| Formula | Space group | Case | Theory | Result | measured |
|---|---|---|---|---|---|
| BIn4P5 | I-4m2 | constrained to the Ga4BP5 lattice | EV93 | DOS within ~0.2 eV of EF 0.042 states/eV per atom | - |
| InGa2AlAs4 | I-42m | - | r²SCAN+SOC | V/N 24.1 Å³/atom | - |
| half-Heusler AsLiZn | - | +2% axial strain along [110] at fixed cross-section | HSE06 | calculated minimum vertical band gap 1.468 eV | unstrained AsLiZn (F-43m): band gap = 1.51 eV (300 K, optical absorption edge) |
| Au2BNiSc | P4/mmm | - | PBEsol | heat of formation -0.20 eV per atom | - |
| MgNi2Sn | Fm-3m | - | PET-OMat-S (machine-learned potential) | V/N 14.6 Å³/atom | volume = 14.17 Å³/atom (diffraction) |
| GaIn2N3 | P-3m1 | -1.5% axial strain in the [0001] direction | PBEsol | E(ε) − E(0) 2.929 meV atom⁻¹; uniaxial tensile stress (negative in compression) -5.229 GPa | - |
| W3Al4 | I4/mmm | - | PBEsol | bulk elastic modulus 176 GPa | - |
| V3Cr7W2 | Immm | - | PBEsol | V/N 12.3 Å³/atom | - |
| IrNaSe2 | P-3m1 | - | PBEsol | hole effective mass (harmonic mean over directions) 0.913 m_e; Voigt–Reuss–Hill shear modulus 33.59 GPa; modulus of elasticity (Hill average) 85.68 GPa; stiffness matrix element C11 146.2 GPa; stiffness matrix element C12 50.62 GPa | - |
| Li2TlCl3 | Immm | - | HSE06 | V/N 22.9 Å³/atom | - |
| AuSrZn | Imma | constrained to the SrRhZn lattice | r2SCAN | DOS within ~0.2 eV of EF 0.525 states/eV per atom; direction-averaged Drude plasma frequency 5.788 eV; product of resistivity and electron mean free path, averaged over directions 10.50 10⁻¹⁶ Ω m² | - |
| Al3As3GaP | Cm | -1.5% biaxial strain in (010), no Poisson relaxation | r²SCAN0 | calculated minimum vertical band gap 3.287 eV | - |